NaCa<sub>2</sub>N in P-3m1, trigonal by DFT (r2SCAN) => volume 26.6 Å³ per atom
Cr<sub>2</sub>Se<sub>3</sub> in C2/m, monoclinic by r2SCAN+rVV10 => volume 20.4 Å³ per atom; vs lab value: Cr2Se3 (R-3): volume = 19.49 Å³/atom (diffraction)
ThGaH in Cmcm, orthorhombic by r2SCAN+rVV10 => volume 17.3 Å³ per atom
Li<sub>2</sub>BeSi in F-43m, cubic by DFT (r2SCAN) => volume 11.8 Å³ per atom
BaCuSbSe3 in Cmcm by hybrid DFT (HSE06) => volume 26.0 Å³ per atom
Tl<sub>2</sub>Zr(PO<sub>4</sub>)<sub>2</sub> in P-3, trigonal by DFT (r2SCAN) => volume 17.0 Å³ per atom
SrUO<sub>4</sub> in R-3m, rhombohedral by BEEF-vdW => volume 14.2 Å³ per atom
RbClO<sub>4</sub> in Pnma, orthorhombic by DFT (r2SCAN) => volume 16.7 Å³ per atom; vs lab value: volume = 16.82 Å³/atom (diffraction)
RbZr<sub>2</sub>Pd<sub>2</sub>As<sub>3</sub> in P-3m1, trigonal by DFT (r2SCAN) => volume 23.5 Å³ per atom
K2Ca3Si3O10 in P-1 by DFT (r2SCAN) => volume 13.6 Å³ per atom
Rb<sub>4</sub>Au<sub>3</sub> in I-43d, cubic by DFT (r2SCAN) => volume 39.5 Å³ per atom
CsLaW<sub>2</sub>O<sub>8</sub> in P4/nnc, tetragonal by DFT (r2SCAN) => volume 17.4 Å³ per atom
K<sub>2</sub>Si<sub>4</sub>O<sub>9</sub> in P6<sub>3</sub>/m, hexagonal by r2SCAN+rVV10 => volume 11.9 Å³ per atom; vs lab value: volume = 12.00 Å³/atom (diffraction)
AlGeTe<sub>3</sub> in R-3, rhombohedral by r2SCAN+D4 => volume 29.8 Å³ per atom
LaAuSb2 in P4/nmm by DFT (PBEsol) => volume 25.3 Å³ per atom; vs lab value: volume = 25.66 Å³/atom (diffraction)
Na<sub>3</sub>VSeS<sub>3</sub> in Cc, monoclinic by r2SCAN+rVV10 => volume 22.2 Å³ per atom
Ca<sub>2</sub>Si in P-3m1, trigonal by HSE06+D3 => volume 27.1 Å³ per atom
Ba<sub>2</sub>ZnMoO<sub>6</sub> in P-3m1, trigonal by hybrid DFT (HSE06) => volume 14.9 Å³ per atom
CsRbSnF<sub>4</sub> in Pnma, orthorhombic by r2SCAN+rVV10 => volume 22.3 Å³ per atom
Tl<sub>2</sub>ZrTeO<sub>6</sub> in Fm-3m, cubic by DFT (r2SCAN) => volume 13.6 Å³ per atom
WSeBr<sub>4</sub> in Cm, monoclinic by r2SCAN+rVV10 => volume 29.8 Å³ per atom
α-Mg<sub>2</sub>SiO<sub>4</sub> by DFT (r2SCAN) => volume 10.3 Å³ per atom; vs lab value: volume = 10.37 Å³/atom (295 K, diffraction)
BaTe<sub>6</sub> in P4/mmm, tetragonal by r2SCAN+rVV10 => volume 37.0 Å³ per atom
reedmergnerite (NaSi<sub>3</sub>BO<sub>8</sub>) by DFT (r2SCAN) => volume 11.3 Å³ per atom; vs lab value: volume = 11.33 Å³/atom (diffraction)
Fe4O5 in Cmcm by r2SCAN+U => volume 10.1 Å³ per atom; vs lab value: volume = 9.94 Å³/atom (diffraction)
BaCd<sub>2</sub>GeSi in I4mm, tetragonal by DFT (r2SCAN) => volume 24.4 Å³ per atom
SnWO<sub>4</sub> in Pc, monoclinic by DFT (r2SCAN) => volume 15.9 Å³ per atom; vs lab value: SnWO4 (Pnna): volume = 13.65 Å³/atom (diffraction)
ZrBr<sub>4</sub> in P2/c, monoclinic by r2SCAN+rVV10 => volume 32.1 Å³ per atom
BaIrSi3 in I4mm by DFT (r2SCAN) => volume 19.4 Å³ per atom
K2BeSnS4 in I-42m by r2SCAN+rVV10 => volume 22.6 Å³ per atom
HgF in I4/mmm, tetragonal by optB86b-vdW => volume 18.8 Å³ per atom; vs lab value: volume = 18.25 Å³/atom (diffraction)
SrIrB in P-6m2, hexagonal by DFT (r2SCAN) => volume 18.3 Å³ per atom